Crystal  Space group  System  Method  Result  observed
Ga₃PSb₂  P3m1, no. 156  Se substitutional on P (Se_P) (site 1 of 2), 1 in 6  vdW-DF-C09  calculated ε(lowest unoccupied) − ε(highest occupied) 0.000 eV  -
In5AlAsNSb4  Pm  -  DFT (PBE)  volume 30.2 Å³ per atom  -
NiSi  -  (100) film, about 10 Å thick, with Ge for the outermost Si  revPBE  calculated VBM–CBM gap 0.00 eV  -
Cl₄K₂Pd  P4/mmm, no. 123  neutral Cl vacancy defect (Vac_Cl), under +0.75% of biaxial strain in the (001) plane, 28-atom cell  DFT (PBEsol)  average displacement of first-nearest-neighbor atoms away from the defect site 0.112 Å; displacement d_max of the most displaced host atom 0.222 Å  -
B2 RuTi(110) surface  Pm3̄m, no. 221  13.1 Å film  DFT (PBE)  vacuum work function 4.44 eV  -
CdMg₂Se₄Sn  P4/mmm, no. 123  Cl substitutional on Se (Cl_Se) (next to 4 Cd and 2 Mg), 6.25% Cl  DFT (PBEsol)  near-Fermi-level density of states (DOS, window half-width ≈ 0.4 eV) 0.111 states/eV per atom  -
marcasite-type OsP2  Pnnm  -  r2SCAN meta-GGA  lattice parameter along the a axis 5.101 Å; b-axis length 5.909 Å; unit-cell edge length c 2.943 Å; density 9.442 g/cm^3; average distance from each atom to its closest neighbor 2.281 Å; separation of the closest pair of atoms 2.243 Å  a = 5.084, b = 5.874, c = 2.904 Å (120 K, diffraction, on the paper's own axes), density = 9.47 g/cm³ (orthorhombic)
CNZr₂  P4/mmm, no. 123  Cl substitutional on C (Cl_C), 1 in 8  DFT (PBEsol)  near-Fermi-level density of states (DOS, window half-width ≈ 0.4 eV) 0.294 states/eV per atom  -